{"formula": "B20 RuGe", "sg": "P2_13", "case": "(001)-oriented surface, 9.7-Å-thick slab", "xc": "DFT-PBEsol", "work function [eV]": 4.67}
{"formula": "ordered Hf0.6Zr0.4N", "sg": "Immm", "case": "neutral N vacancy (site 2 of 3), 30-atom host supercell, chemical potentials taken from the elemental phases", "xc": "PET-OMAD-S (machine-learned potential)", "defect formation energy [eV]": 3.30}
{"formula": "Zr8C3N5", "sg": "Cmm2", "case": "Nb substituting for Zr (site 2 of 4), 12.5% Nb", "xc": "DFT-PBE", "density of states within about 0.4 eV of the Fermi level [states/eV per atom]": 0.283}
{"formula": "Sc2In2AlN5", "sg": "Imm2", "case": "neutral Sc vacancy (site 2 of 2), 30-atom simulation cell", "xc": "DFT-PBEsol", "largest spin moment on one atom [μB]": 0.100}
{"formula": "RuIr", "sg": "R-3m", "xc": "PW91", "volume [Å³/atom]": 14.2}
{"formula": "In4PAs3", "sg": "Amm2", "xc": "DFT-PBEsol", "lattice constant a [Å]": 4.271, "lattice constant b [Å]": 8.546, "lattice constant c [Å]": 12.07}
{"formula": "GeSc2Te4", "case": "Sb substituting for Ge in a sheet, 1 in 4", "xc": "DFT (LDA)", "work function [eV]": 4.78}
{"formula": "Janus SnSSe", "sg": "P3m1", "case": "two-dimensional (2D) nanosheet, 1-layer", "xc": "DFT-r2SCAN", "calculated band gap [eV]": 1.23, "measured": "SnSSe (alloy, P-3m1): band gap 1.59 eV (nanostructure, diffuse reflectance)"}
{"formula": "Co3NiSi8", "sg": "Pm-3m", "case": "neutral Co vacancy, 24-atom host supercell, chemical potentials taken from the elemental phases", "xc": "DFT (LDA)", "remark": "doubtful: it includes the strain energy of another functional's geometry", "defect formation energy [eV]": 3.09}
{"formula": "MnFeCo2", "sg": "P4mm", "case": "(110)-oriented surface, 3.4-Å-thick slab", "xc": "DFT (LDA)", "work function [eV]": 4.66}
{"formula": "YScTa2O8", "sg": "P2", "case": "Hf at the Sc position, substituted fraction x = 1/4", "xc": "r2SCAN+rVV10", "remark": "doubtful: it includes the strain energy of another functional's geometry", "substitution energy [eV]": 1.80}
{"formula": "B2 cobalt monoaluminide", "case": "(110)-oriented surface, 9.9-Å-thick slab", "xc": "PET-OMat-S (machine-learned potential)", "surface energy [J/m2]": 2.09}
{"formula": "LiPtGa2", "sg": "Fm-3m", "case": "Sn substituting for Ga, 1 in 16", "xc": "DFT-PBE", "remark": "doubtful: it includes the strain energy of another functional's geometry", "substitution energy [eV]": 0.68}
{"formula": "ordered Ba0.5Ca0.5F2", "sg": "R-3m", "case": "(11-20)-oriented surface, 4.1-Å-thick slab", "xc": "optB88-vdW", "electron affinity [eV]": 1.28}
{"formula": "PtTe", "sg": "R-3m", "case": "neutral Te vacancy, 28-site supercell, μ_Pt at the Pt-rich limit", "xc": "r2SCAN+rVV10", "defect formation energy [eV]": 1.68}
{"formula": "ordered Ta0.5Nb0.5C", "sg": "P4/mmm", "case": "neutral Ta antisite on the Nb site, 32-atom simulation cell", "xc": "DFT-PBEsol", "mean outward shift of the defect site's first shell of neighbours [Å]": -0.013, "largest shift of a host atom [Å]": 0.013}